First-principles data

Li5CoO4 (space group Aea2); PBE+U; heat of formation -2.0 eV/atom
ZnGe₂O₅ (space group P1̄); LDA (remark: doubtful: it includes the strain energy of another functional's geometry); heat of formation -1.9 eV/atom
PdCo₃Ge₂Si₂ (space group Pm); PBEsol; heat of formation -0.5 eV/atom
Si₈Ge₇C (space group F4̄3m); r2SCAN (remark: doubtful: it includes the strain energy of another functional's geometry); heat of formation 0.2 eV/atom
ScInGeSiO₇ (space group P1); MACE-MPA-0 (machine-learned potential); heat of formation -2.5 eV/atom
Ba₂PbZrO₆ (space group P4/mmm); r2SCAN+rVV10 (remark: doubtful: it includes the strain energy of another functional's geometry); heat of formation -2.9 eV/atom
SiO2 (space group P6222); r2SCAN; heat of formation -3.0 eV/atom [lab value: SiO2 (cristobalite): formation enthalpy -909.5 kJ/mol (298 K, marked uncertain)]
K₂Hg₃Ge₂Te₈ (space group C2); r2SCAN+D3(BJ) (remark: doubtful: it includes the strain energy of another functional's geometry); heat of formation -0.4 eV/atom
Ge₂NbSbTe₅ (space group P3m1); rev-vdW-DF2; heat of formation -0.1 eV/atom
RuSi (space group Fm3̄m); PBEsol; heat of formation 0.0 eV/atom [lab value: RuSi (phase not stated): formation enthalpy -0.345 eV/atom (298 K)]
ordered Ga₀.₈₇₅Al₀.₁₂₅P (space group P3m1); PBE; heat of formation -0.5 eV/atom
BiSbS₃ (space group R3m); PBE+D3(BJ); heat of formation -0.4 eV/atom
RuPdAl₂ (space group P4/mmm); SevenNet-0 (machine-learned potential); heat of formation -0.9 eV/atom
V2ZrSi2 (space group I4/mmm); PBE; heat of formation -0.6 eV/atom
Ga₄As (space group P4̄3m); PBE (remark: doubtful: it includes the strain energy of another functional's geometry); heat of formation 0.1 eV/atom
CdSnCu₂S₄ (space group C2); r2SCAN+D3(BJ) (remark: doubtful: it includes the strain energy of another functional's geometry); heat of formation -0.4 eV/atom
Zn₆SeS₂Te₃ (space group P31m); PBE (remark: doubtful: it includes the strain energy of another functional's geometry); heat of formation -0.6 eV/atom
NbMo₃ (space group R3̄m); MACE-MPA-0 (machine-learned potential); heat of formation -0.1 eV/atom
SnZnSeTe (space group Pm); PET-OMat-S (machine-learned potential); heat of formation -0.4 eV/atom
AgCu₂AuSn₂ (space group I4mm); LAK; heat of formation 0.1 eV/atom
CoNiGeSi (space group Pm); PBEsol (remark: doubtful: it includes the strain energy of another functional's geometry); heat of formation -0.5 eV/atom
SrNi₂As₂ (space group P4/nmm); MACE-MPA-0 (machine-learned potential); heat of formation -0.7 eV/atom
Re₂Pb (space group I4/mmm); PET-OMAD-S (machine-learned potential); heat of formation 0.6 eV/atom
Ca2CuAsO4 (space group P4/mmm); PBE; heat of formation -1.7 eV/atom
ordered Sb₀.₅P₀.₅AsAl (space group Cm); PET-MAD-S 1.6 (machine-learned potential); heat of formation -0.2 eV/atom
Li₂TaVO₆ (space group R3̄); LDA (remark: doubtful: it includes the strain energy of another functional's geometry); heat of formation -2.8 eV/atom
Pt3Zn3Ga2 (space group Pm); PBE; heat of formation -0.4 eV/atom
HfZr₂GeO₈ (space group Pmm2); PBE; heat of formation -2.9 eV/atom
CoPt (space group Pm3̄m); PBEsol; heat of formation 0.1 eV/atom [lab value: CoPt (P4/mmm): formation enthalpy -25 kJ/mol (thermochemical compilation)]
ordered Ba₀.₅Sr₀.₅ZrO₃ (space group Amm2); LDA (remark: doubtful: it includes the strain energy of another functional's geometry); heat of formation -3.7 eV/atom
Co4SiO7 (space group P63); PBE+U; heat of formation -1.7 eV/atom
PrScAgZn (space group P4mm); PBEsol; heat of formation -0.2 eV/atom